DFT results

DFT (PBEsol) run on rock-salt CaS (space group Fm-3m) finished: modulus of rigidity (Hill average) = 42.15 GPa, modulus of elasticity (Hill average) = 103.0 GPa, elastic constant C11 = 139.2 GPa, elastic constant C12 = 23.13 GPa, elastic constant C44 = 33.94 GPa, Voigt-Reuss-Hill Poisson ratio ν_VRH = 0.222
PET-OMAD-S (machine-learned potential) run on Al₃PN₂ (space group P3m1, No. 156) finished: modulus of rigidity (Hill average) = 68.06 GPa, modulus of elasticity (Hill average) = 174.9 GPa, elastic constant C11 = 223.0 GPa, elastic constant C12 = 86.76 GPa, elastic constant C13 = 73.37 GPa, elastic constant C33 = 315.0 GPa
DFT (PBEsol) run on rock-salt PbTe (space group Fm-3m) finished: modulus of rigidity (Hill average) = 27.38 GPa, modulus of elasticity (Hill average) = 68.31 GPa, elastic constant C11 = 126.5 GPa, elastic constant C12 = 4.37 GPa, elastic constant C44 = 14.93 GPa; vs experiment: shear modulus 22 GPa (cubic, polycrystal, 293 K), Young's modulus 56 GPa (cubic, 293 K, polycrystal average from single-crystal data), C11 107.95 GPa (altaite, 298 K), C12 7.7 GPa (single crystal, 298 K, adiabatic), C44 13.43 GPa (single crystal, 303.2 K)
DFT-LDA run on rock-salt PbSe (space group Fm3̄m, No. 225) finished: modulus of rigidity (Hill average) = 31.63 GPa, modulus of elasticity (Hill average) = 80.46 GPa, elastic constant C11 = 149.4 GPa, elastic constant C12 = 13.50 GPa, elastic constant C44 = 17.88 GPa, highest zone-center phonon frequency of the computed cell = 98.08 1/cm; vs experiment: shear modulus 26.2 GPa (isotropic average of measured elastic constants), Young's modulus 65.2 GPa (300 K, ultrasonic pulse-echo), C11 124 GPa (300 K), C12 19 GPa (300 K), C44 15.9 GPa (rock salt, 298 K)
DFT-LDA run on BeTe (space group F4̄3m, No. 216), at 6 gigapascals finished: modulus of rigidity (Hill average) = 47.81 GPa, modulus of elasticity (Hill average) = 121.4 GPa, elastic constant C11 = 132.7 GPa, elastic constant C12 = 65.19 GPa, elastic constant C44 = 60.37 GPa; vs experiment: BeTe (F-43m): C11 89 GPa (film, Raman frequencies of folded acoustic phonons)
DFT (PBEsol) run on half-Heusler LiCdAs (space group F-43m) finished: modulus of rigidity (Hill average) = 32.48 GPa, modulus of elasticity (Hill average) = 80.89 GPa, elastic constant C11 = 89.71 GPa, elastic constant C12 = 34.48 GPa, elastic constant C44 = 36.20 GPa, highest zone-center phonon frequency of the computed cell = 311.9 1/cm
PET-OMAD-S (machine-learned potential) run on B2 ScPt (space group Pm3̄m, No. 221) finished: modulus of rigidity (Hill average) = 40.79 GPa, modulus of elasticity (Hill average) = 111.3 GPa, elastic constant C11 = 168.4 GPa, elastic constant C12 = 121.6 GPa, elastic constant C44 = 59.24 GPa, Voigt-Reuss-Hill Poisson ratio ν_VRH = 0.365
PET-OMAD-S (machine-learned potential) run on Pb₄TeSe₃ (space group Pm3̄m, No. 221) finished: modulus of rigidity (Hill average) = 21.16 GPa, modulus of elasticity (Hill average) = 55.09 GPa, highest zone-center phonon frequency of the computed cell = 98.80 1/cm, excess enthalpy over a mechanical mixture of Fm3̄m PbSe and Fm3̄m PbTe = 24.55 meV per atom, Voigt-Reuss-Hill Poisson ratio ν_VRH = 0.301, aggregate compressional wave velocity VP = 2.995 km/s
PET-OMAD-S (machine-learned potential) run on YLuV₂O₈ (space group I4̄m2, No. 119) finished: modulus of rigidity (Hill average) = 50.88 GPa, modulus of elasticity (Hill average) = 134.2 GPa, highest zone-center phonon frequency of the computed cell = 879.9 1/cm, excess enthalpy over a mechanical mixture of I41/amd LuVO₄ and I41/amd YVO₄ = 3.011 meV per atom, Voigt-Reuss-Hill Poisson ratio ν_VRH = 0.319, aggregate compressional wave velocity VP = 6.041 km/s
DFT (PBEsol) run on 2H-InAs finished: modulus of rigidity (Hill average) = 25.71 GPa, modulus of elasticity (Hill average) = 66.80 GPa, elastic constant C11 = 92.57 GPa, elastic constant C12 = 41.53 GPa, elastic constant C13 = 30.63 GPa, elastic constant C33 = 108.4 GPa; vs experiment: InAs (F-43m): Young's modulus 76 GPa (polycrystal); InAs (zincblende, F-43m): shear modulus 31.4 GPa (isotropic polycrystal average)
DFT (PBEsol) run on c-BP, under uniaxial strain of -2.4% in the [111] direction finished: modulus of rigidity (Hill average) = 167.4 GPa, modulus of elasticity (Hill average) = 384.2 GPa, strain energy = 8.887 meV per atom, uniaxial normal stress (compression negative) = -10.35 GPa, Voigt-Reuss-Hill Poisson ratio ν_VRH = 0.147; vs experiment: unstrained BP (F-43m): shear modulus 157 GPa (polycrystal, derived from nanoindentation modulus and X-ray bulk modulus), Young's modulus 362 GPa (polycrystal, nanoindentation), Poisson's ratio 0.15 (polycrystal, derived from nanoindentation modulus and X-ray bulk modulus)
PET-OMAD-S (machine-learned potential) run on tetragonal TaNi₃ finished: modulus of rigidity (Hill average) = 106.9 GPa, modulus of elasticity (Hill average) = 276.8 GPa, elastic constant C11 = 325.9 GPa, elastic constant C12 = 191.4 GPa, elastic constant C13 = 162.8 GPa, elastic constant C33 = 335.6 GPa